First-principles data

Within r2SCAN+SOC, hafnium orthosilicate in F-43m (-2.4% strain applied along the [111] axis) is found to have a strain energy per atom of 3.366 meV atom⁻¹ and a uniaxial stress (+ tensile, − compressive) of -1.903 GPa.

Within DFT-PBEsol, InGa3Al2P2As4 in P1 (+2% uniaxial strain along [100]) is found to have a volume of 22.9 Å³/atom.

A sheet of In2TeSe (-1% uniaxial strain in its plane, at right angles to a shortest lattice vector) was studied in DFT-HSE06, where its computed E<sub>g</sub> (direct) equals 1.874 eV.

Within rev-vdW-DF2, Br<sub>2</sub>I<sub>2</sub>PbSn in Pm (+0.8% isotropic strain within the (001) plane) is found to have a volume of 38.5 Å³/atom.

Na2HgSiO4 in C2221 was studied in HSE06@PBE, where its computed E<sub>g</sub> (direct) equals 3.251 eV.

Within DFT-r2SCAN, CuGaW2O8 in C2/c (+2% biaxial strain in the (100) plane, other dimensions held) is found to have a computed E<sub>g</sub> (direct) of 0.969 eV.

Within DFT-PBE, potassium tetrafluoropalladate(II) in I4/mmm is found to have a unit-cell edge length a of 4.387 angstrom, a lattice constant c of 13.04 angstrom, a D<sub>calc</sub> of 3.448 g cm⁻³, a mean nearest-neighbour distance of 2.271 angstrom, a shortest K–neighbor distance in the first coordination shell of 2.597 angstrom and a longest center-to-vertex distance in the K coordination polyhedron of 3.115 angstrom.

P<sub>4</sub>Si<sub>2</sub>Sr<sub>3</sub> in C2/c was studied in DFT (LDA) (remark: doubtful: it includes the strain energy of another functional's geometry), where its formation energy equals -0.91 eV atom⁻¹.

Ba<sub>3</sub>HfO<sub>9</sub>Ti<sub>2</sub> in Pmm2 (+2.4% isotropic strain within the (100) plane) was studied in DFT-PBE, where its volume equals 14.3 Å³/atom.

orthorhombic copper germanium selenide in Imm2 was studied in PBE+D3(BJ), where its volume equals 21.7 Å³/atom. Measurements on Cu2GeSe3 (Cc) find a volume of 21.48 Å³/atom (293 K, diffraction).

NiRu<sub>2</sub>Si<sub>6</sub> in Immm was studied in DFT-PBEsol, where its volume equals 14.0 Å³/atom.

Within DFT-PBE, C<sub>2</sub>Cs<sub>2</sub>Pt in P-3m1 (remark: doubtful) is found to have an electron band mass of 0.35 mₑ.

Within DFT (LDA), CuInNiPd in F-43m is found to have an electronic DOS in a window of about ±0.2 eV centered on the Fermi energy of 0.538 states/eV per atom and a Fermi velocity averaged over the Fermi surface of 5.998 10⁵ m/s.

Zr3CN in R-3 (+1.6% uniaxial strain along [0001]) was studied in DFT-PBE, where its electronic DOS in a window of about ±0.2 eV centered on the Fermi energy equals 0.715 states/eV per atom.

HfSi<sub>4</sub>TiZr<sub>2</sub> in Pmm2 was studied in PET-MAD-S 1.6 (machine-learned potential), where its formation energy equals -0.52 eV atom⁻¹.

A freestanding sheet of boron nitride (+1% equibiaxial in-plane strain) was studied in DFT-PBE, where its mean nearest-neighbour distance equals 1.464 angstrom, its vertical distance between the top and bottom atoms equals 0.000 angstrom, its shortest N–neighbor distance in the first coordination shell equals 1.464 angstrom and its longest center-to-vertex distance in the N coordination polyhedron equals 1.464 angstrom.

BrPb<sub>2</sub>Sb in P3m1 (-0.75% isotropic strain within the (0001) plane) was studied in DFT-PBE, where its computed E<sub>g</sub> (direct) equals 0.678 eV.

Within DFT-PBEsol, Ge<sub>2</sub>NiRu in P2<sub>1</sub>/m (+1.2% isotropic strain within the (001) plane) is found to have a longest center-to-vertex distance in the Ni coordination polyhedron of 2.564 angstrom and a perpendicular strain ε<sub>⊥</sub> along the (001) normal of -1.191 %.

Within DFT-PBE, CaCdF<sub>4</sub> in P4/mmm (ε<sub>biax</sub> = +1.6% in the (100) plane, all other strains zero) is found to have a hole effective mass (harmonic mean over directions) of 2.070 mₑ, a strain energy per atom of 3.303 meV atom⁻¹ and a mean in-plane stress σ<sub>∥</sub> (positive = tensile) of 2.824 GPa.

cubic perovskite sodium tantalum oxide (shear strain of +3% between the [110] and [001] directions) was studied in DFT (LDA) (remark: doubtful), where its hole effective mass (harmonic mean over directions) equals 1.579 mₑ.

NaO<sub>4</sub>Zn in P2/m was studied in DFT-PBEsol, where its formation energy equals -0.79 eV atom⁻¹.

cubic lanthanum cobalt oxide was studied in AM05 (remark: doubtful), where its magnetic moment equals 0.32 μB per atom. Measurements on LaCoO3 (perovskite, pseudocubic) find a saturation moment per atom of 0.7 μB (10 K, per Co, at 25 kOe in plane; epitaxial film, tensile-strained on SrTiO3/Si(100), SQUID magnetometry).

Within WC, Mg<sub>4</sub>Pb<sub>4</sub>S<sub>7</sub>Se in Cm (-0.5% isotropic strain within the (100) plane) is found to have a hole effective mass (harmonic mean over directions) of 0.366 mₑ.

Within GFN1-xTB (tight binding), Ga<sub>7</sub>N<sub>2</sub>P<sub>5</sub> in R3m (+1% isotropic strain within the (0001) plane) is found to have a volume of 20.2 Å³/atom.

Within DFT-PBEsol, Cl<sub>6</sub>CsGe<sub>2</sub>Rb in Pm is found to have a d<sub>avg</sub> (Cl site to first-shell neighbours) of 2.753 angstrom.

A freestanding sheet of In<sub>8</sub>SSe<sub>3</sub>Te<sub>4</sub> was studied in GLLB-SC, where its electron band mass equals 0.22 mₑ.

orthorhombic silicon disulfide (under 4 GPa) was studied in PBE+D3(BJ), where its hole effective mass (harmonic mean over directions) equals 1.019 mₑ.

Within DFT-PBE, a freestanding sheet of bismuth(III) telluride (remark: without LO-TO splitting) is found to have a highest Γ-point phonon frequency of 144 1/cm.

Within SevenNet-l3i5 (machine-learned potential), ordered Si<sub>0.5</sub>Ge<sub>0.25</sub>Sn<sub>0.25</sub> in P3m1 (+1.6% isotropic strain within the (11-20) plane) is found to have a volume of 25.0 Å³/atom.

HfN<sub>2</sub>OSi in Cc (keeping the GeSiN<sub>2</sub>O lattice) was studied in DFT (LDA), where its computed E<sub>g</sub> (direct) equals 3.737 eV.

Within PW91, NbW<sub>3</sub> in Cmmm (+3% isotropic strain within the (001) plane) is found to have a volume of 17.1 Å³/atom.

Within PET-OMat-S (machine-learned potential), Hf<sub>7</sub>V in P-6m2 is found to have a shear modulus (VRH average) of 47.53 GPa, a VRH Young's modulus of 124.0 GPa, an elastic stiffness coefficient c<sub>11</sub> of 160.2 GPa, an elastic stiffness coefficient c<sub>12</sub> of 72.27 GPa, an elastic stiffness coefficient c<sub>13</sub> of 73.09 GPa and an elastic stiffness coefficient c<sub>33</sub> of 202.8 GPa.